First-principles data

W (space group Im3̄m)
functional: r²SCAN
bulk elastic modulus: 322 GPa
experiment: bulk modulus = 308 GPa (bcc, earlier compression experiment)

D03 Fe₃Al
functional: rVV10
single-crystal elastic constant C33: 215 GPa
single-crystal elastic constant C44: 144 GPa
single-crystal elastic constant C66: 144 GPa
experiment: C44 = 131.7 GPa

A15 Cr3Ga (space group Pm-3n)
functional: r²SCAN
lattice parameter a: 4.859 Å
experiment: a = 4.64 Å (Cr3Si type)

cesium mercury tin selenide Cs₂HgSn₃Se₈ (space group P2₁2₁2₁)
functional: HSE06+D3
calculated direct band gap: 1.85 eV
experiment: band gap = 1.96 eV (orthorhombic)

HgTe (space group F-43m)
functional: MS2
isotropic modulus of rigidity: 14.3 GPa
isotropic Young's modulus: 38.6 GPa
isotropic Poisson ratio ν: 0.349
single-crystal elastic constant C11: 53.3 GPa
single-crystal elastic constant C12: 37.2 GPa
single-crystal elastic constant C13: 37.2 GPa
experiment: shear modulus = 14.7 GPa, Young's modulus = 39.4 GPa (290 K, Hill average from single-crystal stiffnesses), Poisson's ratio = 0.344 (isotropic average of measured elastic constants), C11 = 54.8 GPa (zincblende, 290 K), C12 = 36.76 GPa (single crystal, 290 K, ultrasonic)

Zr₂Ag intermetallic (space group I4/mmm)
functional: revTPSS
lattice parameter a: 3.232 Å
c: 11.949 Å
experiment: a = 3.253 Å (C11b)

filled skutterudite LaOs₄Sb₁₂
functional: BLYP
V/N: 26.2 Å³ per atom

TlTiO(PO₄) (space group Pna2₁)
functional: r2SCANh
lattice parameter a: 12.928 Å
length of lattice vector b: 6.490 Å
c: 10.532 Å
experiment: a = 12.906, b = 6.468, c = 10.519 Å (293 K, diffraction, on the paper's own axes)